Calculated properties

[HSE] RuSb2Te (P-1, No. 2): theoretical band gap = 0.56 eV [measured: RuSb2Te (skutterudite, Im-3): band gap = 1.2 eV]
[HSE] SrLa2Si2O8 (R-3m, No. 166): theoretical band gap = 5.50 eV
[HSE] BaAgSeF (P4/nmm): theoretical band gap = 2.24 eV
[r²SCAN] SrCrSi2O6 (C2/c): theoretical band gap = 1.12 eV
[HSE] zirconium trisulfide (P21/m, No. 11): theoretical band gap = 1.98 eV [measured: band gap = 2.0 eV (roughly, at an unstated temperature)]
[HSE] KB5O7(OH)2 (P21/c, No. 14): theoretical band gap = 8.01 eV
[HSE] Na4VO4F (P21, No. 4): theoretical band gap = 5.80 eV
[HSE] ordered RbI0.75Br0.25 (R-3m, No. 166): theoretical band gap = 4.89 eV
[r²SCAN] disilicon dinitride oxide (P42/m, No. 84): theoretical band gap = 5.44 eV
[an optimally tuned hybrid with spin-orbit coupling] lead zinc tungstate (Cm, No. 8): theoretical band gap = 3.64 eV
[G0W0 with spin-orbit coupling] lead bromochloride (Pnma, No. 62): theoretical band gap = 4.36 eV
[r²SCAN] K7Au2O3I3 (Amm2, No. 38): theoretical band gap = 2.42 eV
[HSE] magnesium alanate (C2/m, No. 12): theoretical band gap = 4.19 eV
[HSE] Sb2Te2O11 (C2/c, No. 15): theoretical band gap = 2.51 eV
[HSE] Y(OH)S·H2O (Pmm2, No. 25): theoretical band gap = 4.33 eV
[HSE] In2SnBr6 (R3, No. 146): theoretical band gap = 2.69 eV